Task: estimate the SevenNet-0 (machine-learned potential) result for SnO2 in Pbca.
Answer: polycrystalline shear modulus in the Voigt-Reuss-Hill approximation 62.37 GPa, aggregate Young's modulus Y (VRH) 164.2 GPa, Poisson's ratio (Voigt–Reuss–Hill average) 0.317, longitudinal sound velocity vl (polycrystalline) 6.061 km s⁻¹, aggregate shear-wave velocity VS 3.140 km s⁻¹ and θD from elastic constants 442.9 K
In experiments on SnO2 (P42/mnm), the shear modulus is 98 GPa (polycrystal, 293 K), the Young's modulus is 262 GPa (single crystal, Voigt-Reuss-Hill average of ultrasonic elastic constants), the Poisson's ratio is 0.291 (polycrystal, 293 K) and the transverse speed of sound is 3.809 km/s (single crystal, Voigt-Reuss-Hill average of ultrasonic elastic constants). In experiments on SnO2 (cassiterite, P42/mnm), the longitudinal speed of sound is 6.95 km/s. In experiments on SnO2 (rutile, P42/mnm), the Debye temperature is 563 K.

Q: What does HSE06+D3(BJ) give for S in P2_1/c?
A: The calculated energy gap is 3.31 eV.
In experiments on S (orthorhombic, Fddd), the band gap is 2.6 eV.

Task: estimate the HSE06 result for Ru3GaC in Pm-3m (constrained to the Co3GaC lattice).
Answer: calculated energy gap 0.00 eV

Task: estimate the LAK result for rock-salt CoO in Fm-3m (+1.6% biaxial strain in the (110) plane) (remark: not the ground state).
Answer: electronic density of states near the Fermi level (within about 0.2 eV) 1.600 states/eV per atom, ⟨vF⟩ 1.015 10⁵ m/s, spin polarization near EF -99.74 % and maximum local spin moment 2.701 Bohr magnetons
Experimentally, unstrained CoO (Fm-3m) has an ordered moment of 3.8 μB (for Co, bulk).

Q: What does PET-OMat-S (machine-learned potential) give for Mn3Ga in P63/mmc (at 2 GPa) (remark: not the ground state)?
A: The mean atomic volume is 11.8 Å3/atom.

Task: estimate the r²SCAN+SOC result for LaZn4Ga2 in Cmmm (remark: doubtful: it includes the strain energy of another functional's geometry).
Answer: E_f -0.38 eV per atom

Task: estimate the HSE06 result for MgMnCoPt in P-42m (-1% equibiaxial strain in (100)) (remark: doubtful: the cells may be in different spin or electronic states, so their differences needn't come from the stated change).
Answer: mean atomic volume 15.2 Å3/atom

Q: What does mBJ give for H4MnO2Cl2 in C2/m ([001] axis strained uniaxially by -3%) (remark: not the ground state; doubtful)?
A: The reciprocal of the direction-averaged inverse hole effective mass is 2.586 m₀.

Q: What does r²SCAN give for LaCuSi in P4/nmm?
A: The electronic density of states near the Fermi level (within about 0.2 eV) is 0.485 states/eV per atom.

Task: estimate the rVV10 result for C16H15 in P-1 (at 2 gigapascals).
Answer: calculated smallest direct gap 1.195 eV

Task: estimate the PBEsol result for Sr2SnF8 in C2/m.
Answer: median of the optical transition energies 12.83 eV

Q: What does HSE12 give for NiSe2 in C2/m (+2.4% equibiaxial strain in (001))?
A: The electronic density of states near the Fermi level (within about 0.2 eV) is 0.349 states/eV per atom.

Q: What does MS0 give for CrNi6Ge in P4/mmm?
A: The magnetic moment per atom is 0.64 μB per atom.

Q: What does PET-MAD-S 1.6 (machine-learned potential) give for Nb2CoIr in Pmn2_1 (biaxially strained by -4.5% in the (010) plane, cell otherwise fixed) (remark: doubtful: it relaxed to a cell whose proportions differ from the given one's by over 8%)?
A: The strain energy is 105.9 meV atom⁻¹ and the average in-plane normal stress (+ tensile, − compressive) is -26.59 GPa.

Task: estimate the r²SCAN result for CaHF in P4_222.
Answer: mean atomic volume 13.4 Å3/atom

Task: estimate the PBEsol result for Hf2Mn in I4/mmm.
Answer: θD from elastic constants 202.0 K